First-principles data

Compound, Space group, System, Method, Remark, Result, lab value
MgLa2O4, No. 139, -, DFT-PBE, -, directional harmonic mean hole mass ⟨1/m_h*⟩⁻¹ 1.838 m₀, -
1T-VTe2, P-3m1, -, DFT-r2SCAN, -, computed electronic band gap 0.00 eV, -
Ta2Mo, No. 69, using the W2Mo cell parameters, DFT-PBEsol, -, ⟨d_NN⟩ 2.692 Å; mean Ta-site bond distance (CN = 8) 2.735 Å, -
W2MoTaN4, No. 156, uniaxially strained by -3.6% along [1-100], DFT-PBEsol, -, volume 9.9 A^3/atom, -
GaAlNAs, No. 25, -, PET-OMAD-S (machine-learned potential), -, volume 16.1 A^3/atom, -
CdS, No. 186, P = 1.5 GPa, DFT-PBE, without LO-TO splitting, highest phonon wavenumber at q = 0 (without LO–TO splitting) 292 cm⁻¹, "CdS (F-43m): highest zone-centre phonon 246 cm⁻¹ (film, 4.1 nm, 100 K, in situ resonant Raman)"
cubic perovskite YAlO3, -, -, DFT-PBEsol, -, computed lowest direct bandgap 3.407 eV, -
InBAsSb, No. 25, -, DFT-PBEsol, -, heat of formation 0.30 eV per atom, -
Zn3InScO6, R3m, -, DFT-PBEsol, -, conduction-band effective mass 0.22 m₀, -
WZ InP, -, -, GW (G0W0@PBE), -, computed lowest direct bandgap 0.963 eV, "InP (P63mc): band gap 1.42 eV (nanostructure, 300 K, photoluminescence)"
rutile SnO2, -, -, WC, -, computed electronic band gap 0.97 eV, band gap 3.5 eV (approximate)
ordered Ba0.5Sr0.5ZrO3, No. 123, +3.6% biaxial (001) strain at constant perpendicular cell length, DFT-PBEsol, -, ⟨d_NN⟩ 2.294 Å; shortest Zr nearest-neighbour distance 2.080 Å; longest Zr–X distance (X = first-shell neighbor) 2.156 Å, -